Computed values

cubic Ti$_{3}$Ru (No. 225)
functional: LDA
mean atomic volume: 14.5 A^3/atom

trigonal HfNi$_{2}$As$_{2}$ (No. 164)
functional: r2SCAN+rVV10
mean atomic volume: 15.7 A^3/atom

Zn2GaPN4 (I-4), +1% biaxial strain in the (001) plane
functional: PET-MAD-S 1.6 (machine-learned potential)
mean atomic volume: 10.7 A^3/atom

rhombohedral Zr$_{3}$C (No. 167)
functional: SG4
mean atomic volume: 18.5 A^3/atom

orthorhombic Zr$_{2}$MnTi$_{3}$Nb$_{3}$Au$_{3}$ (No. 35)
functional: PET-OMat-S (machine-learned potential)
mean atomic volume: 17.9 A^3/atom

tetragonal Sc$_{3}$Cu$_{2}$Zn (No. 123)
functional: HSE06
mean atomic volume: 17.9 A^3/atom

trigonal Au$_{2}$Zn$_{3}$ (No. 164)
functional: HSE06
mean atomic volume: 17.6 A^3/atom

rhombohedral SrBa$_{3}$S$_{4}$ (No. 166)
functional: SevenNet-0 (machine-learned potential)
mean atomic volume: 32.1 A^3/atom

YCo2SiP (I4mm)
functional: HISS
mean atomic volume: 14.0 A^3/atom

MnNi2Zn4 (R-3m)
functional: r2SCAN
mean atomic volume: 12.8 A^3/atom

cubic Mn$_{3}$Pt (No. 221), +3% biaxial strain in the (110) plane
functional: PBEsol
remark: doubtful
mean atomic volume: 12.4 A^3/atom

GaPTe2Se2 (P1)
functional: PBEsol
mean atomic volume: 28.2 A^3/atom

orthorhombic Ca$_{2}$Mn$_{3}$AgGe$_{4}$ (No. 21)
functional: PBEsol
remark: doubtful
mean atomic volume: 17.8 A^3/atom

rhombohedral SrBi$_{2}$SnO$_{6}$ (No. 146), at 4 GPa
functional: PBEsol
mean atomic volume: 14.8 A^3/atom

tetragonal Hf$_{2}$Ti$_{2}$O (No. 123), +2% uniaxial strain along [110]
functional: r2SCAN
mean atomic volume: 16.3 A^3/atom

orthorhombic SrCaAu$_{2}$As$_{2}$ (No. 44)
functional: SevenNet-l3i5 (machine-learned potential)
mean atomic volume: 24.4 A^3/atom

L10 CoPt, -2% uniaxial strain along [001]
functional: MEAM (force field)
mean atomic volume: 13.4 A^3/atom
observed: unstrained CoPt (P4/mmm): volume 13.34 Å³/atom (diffraction)

trigonal Zr$_{3}$SSe$_{5}$ (No. 156), +2% biaxial strain in the (0001) plane
functional: LDA
mean atomic volume: 23.9 A^3/atom

monoclinic SrCaMgS$_{3}$ (No. 15)
functional: HSE06
mean atomic volume: 22.8 A^3/atom

orthorhombic MoWNb$_{2}$S$_{4}$Se$_{4}$ (No. 25)
functional: GFN1-xTB (tight binding)
remark: doubtful: it relaxed to a cell whose proportions differ from the given one's by over 8%
mean atomic volume: 17.5 A^3/atom

trigonal InGa$_{3}$P$_{3}$Sb (No. 156), at 1 GPa
functional: SOGGA
mean atomic volume: 22.8 A^3/atom

rhombohedral Pb$_{3}$CdSe$_{2}$Te$_{2}$ (No. 160)
functional: OFR2
mean atomic volume: 29.3 A^3/atom

tetragonal RbMg$_{4}$Sb$_{3}$ (No. 123), at 2 GPa
functional: LC-ωPBE+SOC
mean atomic volume: 28.6 A^3/atom

monoclinic SnSiGe$_{3}$O$_{9}$ (No. 5)
functional: HISS
mean atomic volume: 12.2 A^3/atom

tetragonal beryllium selenide (No. 136), +1% uniaxial strain along [001]
functional: PBEsol0
mean atomic volume: 17.6 A^3/atom

monoclinic IrAl (No. 6)
functional: LDA
mean atomic volume: 14.0 A^3/atom

Cs2ZrBr5I (I4mm), -1.6% biaxial strain in the (100) plane
functional: PBEsol
mean atomic volume: 35.8 A^3/atom

tetragonal TiZrSb (No. 107)
functional: r2SCAN
mean atomic volume: 20.4 A^3/atom

rhombohedral BaVO$_{2}$ (No. 166)
functional: PBEsol
remark: not the ground state
mean atomic volume: 13.3 A^3/atom

La3Y3Bi3TeSe2 (Cm)
functional: PET-MAD-S 1.6 (machine-learned potential)
mean atomic volume: 31.0 A^3/atom

monoclinic BaSrC$_{2}$O$_{6}$ (No. 11)
functional: r2SCAN
mean atomic volume: 14.6 A^3/atom

orthorhombic In$_{3}$SbS$_{2}$ (No. 69)
functional: PBEsol
mean atomic volume: 23.9 A^3/atom